DFT results

Within DFT-PBEsol, TaTiMn (Imma) is found to have an E_form of -0.19 eV atom⁻¹. Within DFT-PBEsol, Ba4Ta2O9 (P63/m) (-2.4% uniaxial strain along [1-100]) is found to have an average volume per atom of 17.2 Å³/atom. When unstrained Ba4Ta2O9 (P63/m) is measured, the volume is 17.83 Å³/atom (diffraction). Pb3H4Br2 (P-3m1) was studied in MS2, where its directionally averaged hole effective mass (harmonic mean) equals 0.571 m_0. Ca₃ScNSb₂ (Immm) (uniaxial [010] strain of +1%, laterally clamped) was studied in BEEF-vdW, where its D(E) averaged from about 0.2 eV below to about 0.2 eV above E_F equals 0.032 states/eV per atom, its total energy per atom referenced to zero strain equals 0.863 meV atom⁻¹ and its uniaxial normal stress (compression negative) equals 1.158 GPa. Sr₂LaTaO₆ (R3̄) was studied in hybrid DFT (HSE06), where its calculated E_g (direct) equals 5.468 eV, its G_Hill equals 52.00 GPa, its Hill-averaged Young's modulus equals 137.8 GPa, its C11 equals 234.4 GPa, its C12 equals 110.9 GPa and its C13 equals 75.98 GPa. ScMnNS (P4/mmm) was studied in DFT-PBEsol, where its lowest q = 0 optical phonon frequency ν_opt (minus sign if imaginary) equals -179.6 cm-1, its reflectivity R(λ = 589 nm) equals 32.87 %, its RI at 589 nm equals 2.351, its imaginary refractive index (589 nm) equals 1.667, its RI at 193 nm equals 1.842 and its imaginary refractive index (193 nm) equals 1.745. Cs2CrOBr5 (I4mm) was studied in r2SCAN+rVV10, where its net spin moment equals 0.11 μ_B/atom. W₂CrMn (Fm3̄m) was studied in DFT (r2SCAN), where its D(E) averaged from about 0.2 eV below to about 0.2 eV above E_F equals 0.702 states/eV per atom, its Fermi-surface average of v_F equals 3.573 10⁵ m/s, its G_Hill equals 132.7 GPa, its Hill-averaged Young's modulus equals 347.6 GPa, its C11 equals 494.9 GPa and its C12 equals 209.7 GPa. LaCuGe (P-6m2) (+0.75% biaxial strain in the (0001) plane) was studied in MACE-MPA-0 (machine-learned potential), where its total energy per atom referenced to zero strain equals 0.859 meV atom⁻¹ and its average of the two in-plane principal stresses (tension taken as positive) equals 0.818 GPa. FeCuBi₂O₆ (R3) was studied in HLE17 (remark: not the ground state), where its largest local magnetic moment (spin contribution) equals 3.376 μB. WNb (Cmme) was studied in vdW-DF-cx, where its average volume per atom equals 16.6 Å³/atom. Within DFT (r2SCAN), UPtGa5 (P4/mmm) (remark: doubtful) is found to have a largest local magnetic moment (spin contribution) of 1.215 μB. Experiment gives it an ordered moment of 0.25 μB (tetragonal, for U). Within DFT-PBEsol, MnP-type ruthenium monophosphide (12 GPa) is found to have a calculated VBM–CBM gap of 0.00 eV. Within DFT-PBEsol, Co₂NiSn (P4/mmm) (remark: doubtful: it relaxed to a cell whose proportions differ from the given one's by over 8%) is found to have an E_form of 0.01 eV atom⁻¹. Within PET-OMat-S (machine-learned potential), Mn4CoGa (C2/m) is found to have a lowest q = 0 optical phonon frequency ν_opt (minus sign if imaginary) of 148.6 cm-1. ZrAuSb (Pnma) was studied in DFT (r2SCAN), where its average volume per atom equals 21.5 Å³/atom.